## KRbTiCl5 in Pmmm, 1 + 1 superlattice
r²SCAN results
average distance from K to its 10 nearest neighbors: 3.453 Å

## V₅Pt in Cmmm
PBEsol results
volume: 13.2 Å^3/atom

## Ta₈CuAuGa₂ in P422, superlattice with 1/1 periodicity
MACE-MPA-0 (machine-learned potential) results
shear modulus (VRH average): 58.30 GPa
Hill-averaged Young's modulus: 160.2 GPa
Poisson's ratio (Voigt–Reuss–Hill average): 0.374
polycrystalline longitudinal sound velocity: 4.391 km s⁻¹
aggregate shear-wave velocity VS: 1.969 km s⁻¹
θD from elastic constants: 257.2 K

## CoIn₂ in I4/mcm
r²SCAN results
remark: doubtful
volume: 19.2 Å^3/atom
expt.: CoIn2 (Fddd): volume = 18.46 Å³/atom (diffraction)

## Fe₄Al₃Si in P4/mmm
PBEsol results
DOS near EF (about ±0.4 eV): 1.024 states/eV per atom
spin polarization near the Fermi level: -39.21 %
largest on-site spin moment: 0.662 μ_B
magnetocrystalline anisotropy energy (MAE, easy axis positive): -0.011 meV atom⁻¹
uniaxial magnetocrystalline anisotropy constant Ku (positive for easy axis): -0.158 MJ/m³
mL (most magnetic element): 0.025 μ_B

## RbEuO2 in R-3m
MS-PBEl results
magnetization M: 1.50 Bohr magnetons per atom

## TaAg in Cmme
rVV10 results
DOS near EF (about ±0.4 eV): 0.708 states/eV per atom

## BaPdAgSb2 in P4/nmm
PET-MAD-S 1.6 (machine-learned potential) results
E_f: -0.76 eV per atom